Computed values

crystal  space group  system  functional  result  observed
BaInF5  P21/c  -  DFT (r2SCAN)  formation energy from the elements -3.43 eV per atom  -
monoclinic InGa2S3  C2/c  -  r²SCAN+rVV10  volume per atom 23.1 Å³/atom  -
trigonal Rb3NdSb2O6(0001) surface  P-3m1  -  DFT (r2SCAN)  NH3 adsorption energy at a metal or metalloid cation site -0.40 eV  -
tetragonal ZnV2O6(110) surface  P4_2/mnm  -  r²SCAN+rVV10  E_surf 0.70 J m⁻²  -
orthorhombic ordered Cs0.25Na0.75InTe2  Pccm  -  r²SCAN+rVV10  elongation of the equilibrium crystal shape 1.73; degree of flatness of the equilibrium particle shape 1.11; area fraction of the dominant facet family in the Wulff shape 26 %; Wulff-shape surface energy Σγ_hkl A_hkl/ΣA_hkl 0.33 J m⁻²; formation energy of a 5-nanometer particle -0.679 eV per atom; Wadell sphericity of the Wulff polyhedron 0.90  -
stannite-type Cu2ZnGeTe4  -  -  r²SCAN+rVV10  total magnetic moment per atom 0.00 μB/atom  -
HoPdGa2  Cmcm  -  DFT (r2SCAN)  volume per atom 18.0 Å³/atom  -
rhombohedral Tl2HoInS4  R-3m  -  r²SCAN+rVV10  bulk modulus B0 55 GPa  -
monoclinic ordered Rb0.5Na0.25Li0.25CaI3  P2_1/c  -  r²SCAN+rVV10  bulk modulus B0 17 GPa  -
monoclinic AgIn8Ga7Al16O48  P2  NSP calculation  hybrid DFT (HSE06)  formation energy from the elements -2.30 eV per atom  -
orthorhombic GeSe  Cmcm  -  r²SCAN+rVV10  bulk modulus B0 29 GPa  GeSe (Pnma): bulk modulus 37.9 GPa
tetragonal Sc2Zr3N5  I4/mmm  slab: large  DFT (r2SCAN)  r²SCAN adsorption energy of H -0.24 eV  -
trigonal CdAs2O6  P321  -  r²SCAN+rVV10  volume per atom 10.5 Å³/atom  CdAs2O6 (P-31m): volume 10.91 Å³/atom (293 K, diffraction)
tetragonal Cs3Ga2AlTe6  I-4m2  -  r²SCAN+rVV10  total magnetic moment per atom 0.00 μB/atom  -
monoclinic Pd2ZnSi(10-2) surface  P2_1  -  DFT (r2SCAN)  electron work function 4.79 eV  -
monoclinic Bi2MgTe4(001) surface  C2/m  -  r²SCAN+rVV10  ionization potential 5.12 eV  -
TiWCS2  P3m1  -  r²SCAN+rVV10  rigidity modulus 59 GPa; E 142 GPa  -
monoclinic Cu3HfTa3O12  P2/c  -  DFT (r2SCAN)  rigidity modulus 103 GPa; E 267 GPa  -
rhombohedral MgIn2N2  R-3m  -  hybrid DFT (HSE06)  calculated minimum direct energy gap 1.13 eV  -
triclinic Y2Be2O5  P-1  -  PBE0  calculated minimum direct energy gap 6.62 eV; calculated band gap with SOC 6.43 eV; crystallographic density Dx 4.09 g cm⁻³; decomposition energy (negative if stable) 97 meV per atom  -
monoclinic CaTi8O6(11-3) surface  P2/m  -  DFT (r2SCAN)  electron work function 3.26 eV  -
cubic MgHf3N4  Pm-3m  -  DFT (r2SCAN)  rigidity modulus 191 GPa; E 461 GPa  -
hexagonal WSi2(10-12) surface  -  -  DFT (r2SCAN)  electron work function 4.78 eV  WSi2 (I4/mmm): work function 4.7 eV (approximate mid-value of reported values)
rhombohedral ordered RuTe1.625S0.375  R3  -  r²SCAN+rVV10  crystallographic density Dx 8.55 g cm⁻³; decomposition energy (negative if stable) 76 meV per atom; cohesive energy per atom 4.37 eV per atom  -
orthorhombic Bi2Mo3O12  Pbcn  -  DFT (r2SCAN)  electron self-trapping energy 0.79 eV; electron polaron level below the CBM 2.01 eV; small electron polaron binding energy on a metal or metalloid site 0.79 eV  -
ThTaMoO6  P21/c  -  r²SCAN+rVV10  bulk modulus B0 190 GPa  -
Li14Zn12N13  P1  (12-2) surface  DFT (r2SCAN)  E_surf 0.93 J m⁻²  -
HfPtAs  F-43m  -  DFT (r2SCAN)  volume per atom 19.9 Å³/atom  -
cubic Ge20Si3  Pm-3n  -  hybrid DFT (HSE06)  calculated minimum direct energy gap 2.01 eV; calculated band gap with SOC 1.78 eV  -
zircon-type ScVO4  I4_1/amd  -  HSE06 (on a learned potential's structures, which DFT didn't relax again where its forces were small, with any size correction from that potential's own relaxations, and in HSE06's lattice)  energy barrier for interstitial hydrogen migration in three dimensions with the HSE06 hybrid functional 0.60 eV  -
tetragonal BaZrN2  P4/nmm  -  DFT (r2SCAN)  crystallographic density Dx 5.83 g cm⁻³; decomposition energy (negative if stable) -136 meV per atom; cohesive energy per atom 5.86 eV per atom  -
monoclinic Y2O2(O2)  C2/m  -  r²SCAN+rVV10  total magnetic moment per atom 0.00 μB/atom  -